First-principles data

At the DFT (r2SCAN) level, Cd7ZnS5Se3 [P3m1] shows a lattice parameter a of 4.176 Å and a lattice parameter c of 27.45 Å. At the DFT (r2SCAN) level, Hg substituting for Zn in ZnTe [P6422] (1 in 12) shows a lattice parameter a of 4.319 Å, a lattice parameter c of 9.771 Å, a mean distance between the dopant and its 4 nearest neighbours of 2.843 Å and a ΔV_atom/V_atom of 1.788 %. According to DFT (r2SCAN), a Si(Ni) center in B2 nickel monoaluminide (1 out of 16) has a lattice parameter a of 2.874 Å, a mean distance between the dopant and its 8 nearest neighbours of 2.572 Å and a ΔV_atom/V_atom of 1.141 %. At the DFT (r2SCAN) level, a Cd(Zn) center in BaSr2Zn [#12] (1 out of 8) shows a lattice parameter a of 8.189 Å, a b-axis length of 8.194 Å, a lattice parameter c of 11.39 Å, a mean distance between the dopant and its 8 nearest neighbours of 3.517 Å and a ΔV_atom/V_atom of 0.769 %. According to DFT (r2SCAN), Ti4TaAl2C3 [R3m] has a lattice parameter a of 6.151 Å and a lattice parameter c of 48.50 Å. According to DFT (r2SCAN), BaZnIn6 [#123] has a lattice parameter a of 5.028 Å and a lattice parameter c of 8.765 Å. According to DFT (r2SCAN), a Be(Ga) center (6-fold site) in Ga2GeO5 [#58] (1 out of 8) has a lattice parameter a of 8.218 Å, a b-axis length of 8.203 Å, a lattice parameter c of 5.802 Å and a ΔV_atom/V_atom of -0.639 %. According to DFT (r2SCAN), silver hexafluorotantalate [#132] has a lattice parameter a of 5.005 Å and a lattice parameter c of 9.334 Å. Experimentally, it has a = 4.995, c = 9.605 Å (diffraction). At the DFT (r2SCAN) level, Ba2Ga7Sn [#115] shows a lattice parameter a of 4.676 Å and a lattice parameter c of 10.77 Å. At the DFT (PBEsol) level, ScInO3 [R-3] shows a lattice parameter a of 5.457 Å, a lattice parameter c of 15.20 Å, a mass density of 5.282 g cm⁻³, an average distance from each atom to its closest neighbor of 2.069 Å and an average bond length from In to its 6 closest atoms of 2.184 Å. At the hybrid DFT (HSE06) level, Sn2BO3Br [#150] shows a lattice parameter a of 4.877 Å, a lattice parameter c of 6.704 Å, a mass density of 4.523 g cm⁻³, an average distance from each atom to its closest neighbor of 1.906 Å and an average bond length from Br to its 14 closest atoms of 3.507 Å. At the DFT (PBEsol) level, potassium manganese fluoride [#11] (remark: not the ground state) shows a lattice parameter a of 5.884 Å, a b-axis length of 8.343 Å, a lattice parameter c of 5.896 Å, a mass density of 3.466 g cm⁻³, an average distance from each atom to its closest neighbor of 2.223 Å and a conventional unit cell angle β of 90.09 deg. When KMnF3 (perovskite, Pm-3m) is measured, the density is 3.409 g/cm³ (single crystal, 298 K, X-ray density). At the DFT (r2SCAN) level, a Re(Ga) center in IGZO [#160] (1 out of 4) shows a lattice parameter a of 3.357 Å, a lattice parameter c of 25.78 Å, a mean distance between the dopant and its 5 nearest neighbours of 2.052 Å and a ΔV_atom/V_atom of 2.353 %. According to DFT (PBEsol), HfWS4 [#4] has a lattice parameter a of 5.701 Å, a b-axis length of 6.247 Å, a lattice parameter c of 5.898 Å, a mass density of 7.835 g cm⁻³, an average distance from each atom to its closest neighbor of 2.446 Å and a conventional unit cell angle β of 98.11 deg. At the DFT (r2SCAN) level, a W(Nb) center in SrNbIr [#129] (1 out of 8) shows a lattice parameter a of 4.552 Å, a lattice parameter c of 7.352 Å, a mean distance between the dopant and its 4 nearest neighbours of 2.520 Å and a ΔV_atom/V_atom of -0.314 %. At the DFT (PBEsol) level, a (110) film of Ti3WIr2 (~9 Å thick ({110} of the parent cubic lattice)) shows a lattice parameter a of 4.394 Å, a b-axis length of 9.246 Å, an average distance from each atom to its closest neighbor of 2.608 Å and a thickness d from the bottommost to the topmost atom of 6.743 Å. At the DFT (r2SCAN) level, a sheet of HfSnSe4 shows a lattice parameter a of 3.773 Å, a b-axis length of 6.678 Å, an average distance from each atom to its closest neighbor of 2.684 Å, a thickness d from the bottommost to the topmost atom of 3.134 Å and an average bond length from Hf to its 6 closest atoms of 2.684 Å. According to DFT (r2SCAN), Ca4IrCu [C2/c] has a lattice parameter a of 9.239 Å, a b-axis length of 13.49 Å and a lattice parameter c of 6.406 Å. According to DFT (PBEsol), a Cr(Si) center (site 1 of 2) in β-diplatinum silicide (11.1% Cr doping) has a lattice parameter a of 6.592 Å, a lattice parameter c of 3.459 Å, a mean distance between the dopant and its 9 nearest neighbours of 2.566 Å and a ΔV_atom/V_atom of 0.702 %. At the DFT (r2SCAN) level, a Cd(Zn) center (site 2 of 2) in MgZn2O3 [#11] (1 out of 8) shows a lattice parameter a of 5.253 Å, a b-axis length of 3.038 Å, a lattice parameter c of 7.450 Å, a mean distance between the dopant and its 6 nearest neighbours of 2.257 Å and a ΔV_atom/V_atom of 3.180 %. According to DFT (PBEsol), CuTe2Se2 [#15] has a lattice parameter a of 11.31 Å, a b-axis length of 5.189 Å, a lattice parameter c of 8.594 Å, a mass density of 6.278 g cm⁻³, an average distance from each atom to its closest neighbor of 2.443 Å and a conventional unit cell angle β of 90.40 deg. At the DFT (r2SCAN) level, a Sb(Te) center in Pb2CdSeTe2 [#164] (1 out of 8) shows a lattice parameter a of 4.431 Å, a lattice parameter c of 10.77 Å, a mean distance between the dopant and its 6 nearest neighbours of 3.082 Å and a ΔV_atom/V_atom of -0.615 %. According to hybrid DFT (HSE06), a Zr(Y) center in YInGeS4 [#4] (1 out of 4) has a lattice parameter a of 6.465 Å, a b-axis length of 6.658 Å, a lattice parameter c of 8.691 Å, a mean distance between the dopant and its 7 nearest neighbours of 2.730 Å and a ΔV_atom/V_atom of -1.509 %. According to DFT (r2SCAN), Sr2MgPt2Sn3 [#8] has a lattice parameter a of 11.59 Å, a b-axis length of 4.438 Å and a lattice parameter c of 7.652 Å. According to r²SCAN+D3(BJ), Sb2OSSe [#12] has a lattice parameter a of 11.21 Å, a b-axis length of 4.062 Å, a lattice parameter c of 10.26 Å, a mass density of 5.421 g cm⁻³, an average distance from each atom to its closest neighbor of 2.310 Å and a conventional unit cell angle β of 103.8 deg. At the DFT (PBEsol) level, a sheet of Bi3InSb2Te9 shows a lattice parameter a of 4.300 Å, a b-axis length of 11.32 Å and a thickness d from the bottommost to the topmost atom of 7.468 Å. At the DFT (r2SCAN) level, Bi5Sb7 [#8] shows a lattice parameter a of 7.654 Å, a b-axis length of 13.28 Å, a lattice parameter c of 8.425 Å, a mass density of 7.728 g cm⁻³, an average distance from each atom to its closest neighbor of 2.967 Å and a conventional unit cell angle β of 107.8 deg. At the DFT (PBEsol) level, Zn substituting for Al (next to 8 Al and 3 Mn) in Mn5Al8 [R3m] (1 in 16) shows a lattice parameter a of 12.43 Å, a lattice parameter c of 7.677 Å, a mean distance between the dopant and its 11 nearest neighbours of 2.704 Å and a ΔV_atom/V_atom of 0.073 %. At the DFT (r2SCAN) level, ordered Cd0.25Zn0.75O [#4] shows a lattice parameter a of 5.730 Å, a b-axis length of 5.524 Å and a lattice parameter c of 6.719 Å. According to DFT (r2SCAN), NbMoAs4 [P2/m] has a lattice parameter a of 7.783 Å, a b-axis length of 3.375 Å, a lattice parameter c of 8.672 Å, a mass density of 7.684 g cm⁻³, an average distance from each atom to its closest neighbor of 2.581 Å and a conventional unit cell angle β of 112.1 deg. At the DFT (PBEsol) level, Ti2IrCo [#166] shows a lattice parameter a of 4.276 Å and a lattice parameter c of 10.47 Å. At the DFT (r2SCAN) level, Al2B4PAs5 [Cm] shows a lattice parameter a of 13.06 Å, a b-axis length of 3.532 Å and a lattice parameter c of 8.730 Å.